Computed values

With DFT (PBEsol), we obtain for the Mo-Rh-Ag compound Mo2Rh3Ag3 (space group Amm2, No. 38) (remark: without LO-TO splitting) a highest Γ-point phonon frequency of 241 cm⁻¹. With DFT (PBEsol), we obtain for the Ru-Cu compound RuCu3 (space group Cmmm, No. 65) (remark: without LO-TO splitting) a highest Γ-point phonon frequency of 273 cm⁻¹. With DFT (PBEsol), we obtain for CuAuCdGeTe4 (space group I-4, No. 82) (remark: without LO-TO splitting) a highest Γ-point phonon frequency of 212 cm⁻¹. Calculations on NaLiTe (space group Pnma) with DFT (r2SCAN) (remark: without LO-TO splitting) yield a highest Γ-point phonon frequency of 328 cm⁻¹. Calculations on the Ba-Ir-Cu compound BaIr2Cu (space group R3m, No. 160) with MACE-MPA-0 (machine-learned potential) (remark: without LO-TO splitting) yield a highest Γ-point phonon frequency of 192 cm⁻¹. Calculations on B1 MgSe ([110]–[001] shear strain: +5.4%) with PBEsol+D3 (remark: without LO-TO splitting) yield a highest Γ-point phonon frequency of 199 cm⁻¹. Calculations on Rb2ZrCl6 (space group R-3) with DFT (PBEsol) (remark: without LO-TO splitting) yield a highest Γ-point phonon frequency of 324 cm⁻¹. Experimentally, unstrained ZnGeAs2 (I-42d) has a highest zone-centre phonon of 276 cm⁻¹ (room-temperature micro-Raman). Calculations on chalcopyrite ZnGeAs2 (uniaxial ε_[100] = -3%, ε⊥ = 0) with DFT (PBEsol) (remark: without LO-TO splitting) yield a highest Γ-point phonon frequency of 278 cm⁻¹. With DFT (r2SCAN), we obtain for ZnSnSb2 (zinc tin antimonide) (space group I-42d, No. 122) (-0.75% (110) biaxial strain) (remark: without LO-TO splitting) a highest Γ-point phonon frequency of 203 cm⁻¹. With DFT (r2SCAN), we obtain for Ge8SiC (space group Imm2, No. 44) (-3.6% (001) biaxial strain) (remark: without LO-TO splitting) a highest Γ-point phonon frequency of 544 cm⁻¹. Calculations on In5GaN6 (indium gallium nitride) (space group C222, No. 21) with PET-MAD-S 1.6 (machine-learned potential) (remark: without LO-TO splitting) yield a highest Γ-point phonon frequency of 619 cm⁻¹. Experiment gives AgInTe2 (I-42d) a highest zone-centre phonon of 168 cm⁻¹ (far-infrared reflectivity). With PET-OMAD-S (machine-learned potential), we obtain for chalcopyrite AgInTe2 (remark: without LO-TO splitting) a highest Γ-point phonon frequency of 166 cm⁻¹. Calculations on MgCrBr6 (magnesium chromium bromide) (space group R-3, No. 148) with DFT (r2SCAN) (remark: without LO-TO splitting) yield a highest Γ-point phonon frequency of 244 cm⁻¹. With DFT (r2SCAN), we obtain for Cs2Al2N2S (space group C2/m, No. 12) (remark: without LO-TO splitting) a highest Γ-point phonon frequency of 694 cm⁻¹. Calculations on the Hf-Au-Co-Zn compound HfAuCoZn (space group F-43m, No. 216) with DFT (PBEsol) (remark: not the ground state; without LO-TO splitting) yield a highest Γ-point phonon frequency of 163 cm⁻¹. With DFT (r2SCAN), we obtain for the Ti-Mn-Co-Sn compound TiMnCoSn (space group F-43m, No. 216) (+3% equibiaxial strain in (001), other strain components zero) (remark: without LO-TO splitting) a highest Γ-point phonon frequency of 258 cm⁻¹.